Simulation summary

crystal, symmetry, system, experimental value, method, remark, result
tetragonal silicon(IV) oxide, No. 141, -, SiO2 (P42/mnm): highest zone-centre phonon = 966.2 cm⁻¹ (Raman), LDA, without LO-TO splitting, highest Γ-point phonon frequency 939 cm-1
tetragonal strontium calcium aluminum oxide SrCaAl2O6, No. 123, -, -, PBE, -, density ρ 4.211 g/cc; average distance from each atom to its closest neighbor 2.054 angstrom; unit cell dimension a 5.373 angstrom; c-axis lattice parameter 3.792 angstrom; mean bond length between the Al site and its 6 nearest neighbours 1.899 angstrom
monoclinic molybdenum tin sulfide MoSn2S6, No. 12, "under uniaxial strain of +2% in the [100] direction, other dimensions fixed", -, rev-vdW-DF2, -, total magnetic moment per atom 0.08 μB/atom
tetragonal tin germanide SnGe3, No. 115, +2% strain applied along the [110] axis, -, PBEsol, -, average volume per atom 25.8 Å3/atom
indium mononitride, -, "+1.5% (0001) biaxial strain, out-of-plane dimension fixed", -, GFN1-xTB (tight binding), -, strain energy per atom 4.140 meV per atom; avg. in-plane stress (+ = tension) 2.473 GPa
tetragonal barium iron zirconium oxide BaFe2ZrO6, No. 123, -, -, SevenNet-l3i5 (machine-learned potential), -, average volume per atom 12.1 Å3/atom
vanadium(IV) sulfide, -, "freestanding sheet, lattice parameters set to VSe2 values", -, r2SCAN, -, ionization potential (IP) 5.76 eV
trigonal SbTe, No. 164, -, -, HSE06, "doubtful: the step to a band edge, which was taken from another method's bands, may not hold here", computed band gap 0.00 eV
cubic SrCaFeTaO6, No. 216, -, -, PBEsol, -, density of states within about 0.2 eV of the Fermi energy 0.275 states/eV per atom; spin polarisation in the vicinity of the Fermi level 5.40 %; highest spin moment of any atom 3.721 μ_B
rhombohedral lead silicide Pb3Si, No. 160, lattice parameters set to Sn3Si values, -, optB88-vdW, -, density of states within about 0.2 eV of the Fermi energy 0.213 states/eV per atom
cubic intermetallic Li3Zn, No. 225, -, -, PET-OMAD-S (machine-learned potential), -, Voigt–Reuss–Hill shear modulus 8.67 GPa; VRH Young's modulus 23.33 GPa; elastic tensor component C11 27.76 GPa; elastic tensor component C12 23.83 GPa; elastic tensor component C44 20.43 GPa; νH 0.345
orthorhombic SnGeSc2Sb2S8, No. 21, +4.5% (001) biaxial strain, -, PBEsol, -, unit cell dimension a 7.931 angstrom; lattice parameter b 11.19 angstrom; c-axis lattice parameter 7.335 angstrom; density ρ 3.987 g/cc; average distance from each atom to its closest neighbor 2.611 angstrom; shortest Ge nearest-neighbour distance 2.613 angstrom